Task: estimate the rVV10 result for Hg6SeS5 (P1).
Answer: energy of formation -0.20 eV per atom

Q: What does LDA give for Li5KF6 (C2/m) (remark: doubtful: it includes the strain energy of another functional's geometry)?
A: The energy of formation is -3.00 eV per atom.

Task: estimate the WC result for CaBa3 (P4/mmm) (remark: doubtful).
Answer: mean Fermi velocity 2.710 10⁵ m/s

Q: What does LDA give for Al7P3As2Sb2 (R3m)?
A: The calculated smallest direct gap is 0.490 eV.

Q: What does r²SCAN give for Cs2KInBr4 (P2/m) (at 1.5 GPa)?
A: The volume is 38.8 Å³ per atom.

Task: estimate the GW (G0W0 from r2SCAN) result for HfAg3NaS4 (P-43m).
Answer: calculated band gap 2.45 eV

Q: What does LDA give for InZn3ScO6 (R3m) (remark: doubtful: it includes the strain energy of another functional's geometry)?
A: The energy of formation is -2.17 eV per atom.

Task: estimate the r2SCAN+D4 result for BiTlLi2O4 (I-42m).
Answer: static permittivity 24.1

Q: What does SOGGA give for AlAu2Ag (P63/mmc)?
A: The volume is 17.2 Å³ per atom.

Task: estimate the HISS result for In2CuAgS2Te2 (C2).
Answer: calculated smallest direct gap 1.413 eV

Q: What does HSE give for FeSi-type RuSi (biaxially strained by +2.25% in the (001) plane, cell otherwise fixed)?
A: The calculated band gap is 0.66 eV.
In experiments on unstrained RuSi (P213), the band gap is 0.31 eV (activated resistivity).

Q: What does GGA-PBEsol give for InAl2GaPSb3 (Cm) (remark: doubtful: the gap is so narrow that the bands may be inverted)?
A: The hole mass (harmonic mean over directions) is 0.124 m_e.

Task: estimate the PET-OMAD-S (machine-learned potential) result for TiSiO4 (Cmmm) (remark: without LO-TO splitting).
Answer: top optical phonon 840 cm⁻¹

Task: estimate the r2SCAN+D3(BJ) result for InS (R3m).
Answer: volume 26.4 Å³ per atom
Experiment gives InS (Pnnm) a volume of 23.29 Å³/atom (diffraction).

Q: What does GGA-PBEsol give for Mn2AlGe (I4mm)?
A: The mean Fermi velocity is 2.030 10⁵ m/s.

Task: estimate the optB88-vdW result for Ba2Ag2SeTeF2 (P4mm) (+3% biaxial strain in the (100) plane).
Answer: volume 25.4 Å³ per atom